DFT results

Formula; Symmetry; Case; Theory; Remark; Theoretical electronic band gap [eV]; experiment
La1 O4 Ta1; P2/c; -0.5% uniaxial strain along [001]; PBE0; -; 6.28; -
Cl2 Cr1; Pnn2; -; revTPSS; -; 0.38; -
Br1 Cl1 Li2; Amm2; -; GGA-PBE; -; 4.35; -
Au2 Ni3 Sn2; C2/m; +0.75% uniaxial strain along [001]; GGA-PBE; -; 0.00; -
Hf1 O4 Ti1; Pc; +1% biaxial strain in the (001) plane; GW (G0W0@PBEsol); doubtful: the k-points may have missed a band edge, or a crossing of bands; 4.59; Hf1 O4 Ti1 (orthorhombic, Pbcn): optical gap = 3.42 eV (film, annealed, indirect allowed transition, XPS Hf:Ti 0.38:0.62, optical absorption)
Ge1 Si5; I4̄m2; -; PBE0@PBE; -; 1.68; -
Bi1 Nb1 O8 Si2; I4̄m2; +0.75% uniaxial strain along [001]; HSE; -; 2.05; -
Nb1 Si2 Zr1; Pmmm; at 10 GPa; r²SCAN; -; 0.00; -
Ge4 S4 Se1 Te3; -; 2D form; HSE; -; 0.00; -
TiCoNiSi6; I4mm; -; LDA; -; 0.00; -
Ga2 Se1 Te2; -; 2D form, on the lattice of Sc2SeTe2; HSE; -; 0.00; -
löllingite-type RuAs₂; -; +1.5% uniaxial strain along [010]; HSE06@PBE; doubtful: the k-points may have missed a band edge, or a crossing of bands; 1.05; unstrained RuAs2 (Pnnm): optical gap = 0.8 eV (300 K, direct, approximate)
B2 P3 Sb1; P3m1; on the lattice of GaB2P3; GGA-PBE; -; 0.00; -
Ag3 Cu1 I4; R3̄m; -; PW91; -; 0.26; -
Ge3 S4 Sn1; Pm; -0.5% uniaxial strain along [100]; r²SCAN; doubtful: the gap is so narrow that the bands may be crossed or inverted; 0.12; Ge0.75Sn0.25S (Pnma): band gap = 1.4 eV (nanostructure, diffuse reflectance)
Na7LiB4O10; P1; -1% biaxial strain in the (001) plane; HSE06@PBE; -; 5.41; -
Ir2 Ni1 Si6; Immm; -; r²SCAN; -; 0.00; -
cubic HfO₂; Fm3̄m; at 12 GPa; GW (G0W0@LDA); -; 5.68; HfO2 (phase not stated) at ambient pressure: band gap = 5.9 eV
Rh1 Ru5; P6̄m2; -; TPSS; -; 0.00; -
Ga2 In1 N6 Sc3; C2; -; HSE; -; 2.83; -
Ba2 O6 Sn1 Ti1; Pmm2; +2.4% biaxial strain in the (100) plane, other dimensions held; GLLB-SC; -; 3.10; -
Al4S3Se3; P2/m; +0.75% uniaxial strain along [100]; HSE06@PBE; -; 1.24; -
Al1 In1 N2; P3m1; -; rSCAN; -; 1.41; Al0.5In0.5N (alloy, wurtzite, P63mc): optical gap = 2.56 eV (film, sputtered on sapphire, degenerate n-type 10^20-10^21 cm-3, Burstein-Moss shifted)
Ba1 O3 Zr1; I4/mcm; -0.5% uniaxial strain along [001]; GGA-PBEsol; -; 3.22; unstrained Ba1 O3 Zr1 (cubic perovskite, Pm-3m): band gap = 4.8 eV (powder, UV-visible spectroscopy)
Ga1 P1 S1 Zn1; R3m; -0.5% biaxial strain in the (0001) plane; r²SCAN; -; 2.23; -
Al5 As6 Ga1; P3m1; on the lattice of GaAl5P6; HSE06@PBE; -; 1.82; -
Ca1 Hg1 Mg2 O4; R3m; -; HSE; -; 2.46; -
SnSi4C5; I-4m2; -; vdW-DF-C09; -; 1.06; -
W5Ge3Si7; Fmm2; -2% uniaxial strain along [100]; AM05; -; 0.00; -
rock-salt LiCl; Fm-3m; -1% uniaxial strain along [111]; GW (G0W0@LDA); -; 8.95; unstrained LiCl (rock-salt, Fm-3m): band gap = 9.5 eV (approximate)
Hf1 Os1 Si1; P6̄2m; -; GGA-PBEsol; -; 0.00; -
Ge1 O4 Si1; P3̄m1; -; GGA-PBE; -; 3.65; -